Calculated properties

At the DD-r2SCANH with spin-orbit coupling level, InTa3O9 in C2/c, no. 15 shows a computed E_gap of 7.6 eV. According to r²SCAN, the (001) face of YIrCd2 in Cmcm, no. 63 has an E_surf of 0.9 J/m². According to r²SCAN, mu-phase Ta7Fe6 has a shear elastic modulus of 96 GPa and an elastic modulus of 249 GPa. Experimentally, it has a Young's modulus of 257 GPa (nanoindentation). According to HSE, α-Bi2Mo3O12 has a computed E_gap of 4.0 eV. In the lab, it shows a band gap of 2.88 eV. According to r2SCAN+rVV10, against HSE06's band edges, an interstitial hydrogen atom (H_i) in Ag2In2Te3Se in C2, no. 5 has an energy separation between the deepest defect level and the nearest band edge of 0.11 eV, a donor ionization energy ΔED from the conduction band edge of 0.11 eV, an energy of the defect's acceptor level (E_VBM = 0) of 0.84 eV and a H⁺ interstitial formation energy at the valence band edge of 1.03 eV. According to r²SCAN, interstitial Cu in monoclinic Dy2O3 in C2/m (remark: 4f moments left out) has a binding energy of a single interstitial Cu atom of -4.25 eV, a relaxation volume of one Cu interstitial of 10.7 Å3 and a net cell magnetic moment change ΔM for one added Cu atom of 1 Bohr magnetons. According to r²SCAN, Nb4SnC3 in P63/mmc, no. 194 has a shear elastic modulus of 112 GPa and an elastic modulus of 288 GPa. At the r2SCANh level, YHg8Zn7O16 in C2/m, no. 12 shows a V/N of 14 Å^3/atom. At the r²SCAN level, the (11-1) face of Ca2FeN2 in C2/m, no. 12 shows an E_surf of 1.0 J/m². At the HSE level, Ca7TiIr16O48 in C2/m shows a computed E_gap of 1.1 eV. According to band alignment (HSE06, as a correction to r2SCAN), the (110) surface of SrNdCoO4 in I4mm (remark: about 0.6 eV less on a face of like energy; 4f levels left out) has a hole barrier height Φh from InP (HSE06) of 1.08 eV. According to r²SCAN, Er3CuAl3Si2 in P-62m, no. 189 has a formation energy of -0.7 eV per atom. At the r2SCAN+rVV10 level, Hf3ZnC2 in P63/mmc, no. 194 (remark: with most of the surface rearranged) shows a crystal elongation from the Wulff construction of 1, a flatness of the equilibrium crystal habit of 1.04, a mean specific surface energy of the Wulff polyhedron of 2.21 J/m², an energy of formation of a 5 nm nanocrystal of -0.539 eV per atom and a Wadell sphericity of the Wulff polyhedron of 0.90. At the r²SCAN level, Fe8Ni in C2/m shows a theoretical density of 8.03 g/cc, an energy relative to competing phases of -4 meV per atom, a cohesive energy Ec of 4.71 eV per atom and a density of states at the Fermi level of 0.35 per eV per atom. At the r²SCAN level, V3CP in Cmcm shows a theoretical density of 5.81 g/cc, an energy relative to competing phases of 11 meV per atom, a cohesive energy Ec of 5.80 eV per atom and a density of states at the Fermi level of 0.69 per eV per atom. According to r2SCAN+rVV10, Kurrol's salt (NaPO3) in P21/c has a magnetic moment per atom of 0.0 μ_B/atom. At the GGA-PBEsol level, Ti5Al2C3 in R-3m, no. 166 shows a V/N of 13 Å^3/atom. According to the study of a defect (r2SCAN, against HSE06's band edges), vanadium on the tungsten site in WN2 in P6422, no. 181 has a defect formation energy (DFE) with EF at the center of the band gap, under defect-favoring growth conditions of 1.72 eV. According to derived from a search for surface states (r2SCAN), CuCd2GaTe4 in I-42m (remark: may differ on a face or cut of like energy) has a bulk bandgap retention at the surface with a semilocal functional of 100 %. At the r²SCAN level, Cd16Be7MoO24 in Pm, no. 6 shows a theoretical density of 6.45 g/cc, an energy relative to competing phases of 139 meV per atom, a cohesive energy Ec of 4.10 eV per atom and a density of states at the Fermi level of 0.05 per eV per atom. At the r²SCAN level, the (100) face of GaAlSe3 in Cc, no. 9 (remark: may be polar) shows an E_surf of 0.5 J/m². According to r²SCAN, Pb16Ti15MoO48 in Fmm2, no. 42 has a formation energy of -2.5 eV per atom. At the r2SCAN+rVV10 level, ZnSnAs2 in R3m, no. 160 shows a theoretical density of 5.55 g/cc, an energy relative to competing phases of 41 meV per atom, a cohesive energy Ec of 3.03 eV per atom and a density of states at the Fermi level of 0.02 per eV per atom. When ZnSnAs2 (I-42d) is measured, the density is 5.53 g/cm³ (298 K, pycnometry). At the the study of a defect in HSE06 (with r2SCAN's lattice and size correction) level, technetium on the zirconium site (Tc_Zr) in polar orthorhombic ZrO2 shows a depth of the defect donor level from the conduction band edge (HSE06 hybrid functional) of 3.49 eV, an acceptor transition level of the defect above the valence band maximum (HSE06) of 3.82 eV and a deepest defect transition level measured from the nearer of the VBM and CBM (HSE06) of 2.02 eV. According to r2SCAN+rVV10, Sr14Sn3As12 in R3, no. 146 has a compression modulus of 43 GPa. According to G0W0@r2SCAN, CaBiO3 in P21/c, no. 14 has a computed G0W0 band gap of 1.80 eV. At the r2SCAN+rVV10 level, CuIn24Si11S36 in P1 shows a formation energy of -0.6 eV per atom. According to r2SCAN+rVV10, CaGa2Te4 in I422 has a shear elastic modulus of 17 GPa and an elastic modulus of 43 GPa. According to the study of adsorption in HSE06+D4 (starting from r2SCAN's structures), the (001) face of Ruddlesden–Popper Sr3Ti2O7 has a H2O adsorption energy (HSE06+D4) of -0.93 eV. According to band alignment (HSE06, as a correction to r2SCAN+rVV10), the (0001) face of Ge3N4 in P31c, no. 159 (remark: about 0.3 eV more on a face of like energy) has a HSE06 carrier barrier min(ΔEc, ΔEv) from Si of 0.69 eV and a HSE06 electron injection barrier from silicon at the most stable face of 0.69 eV. At the r²SCAN level, CaLaCrTiO6 in Pc, no. 7 shows a compression modulus of 192 GPa. At the r²SCAN level, the (11-22) surface of Ba3CaSn2O6 in P-3m1 shows an E_surf of 0.8 J/m².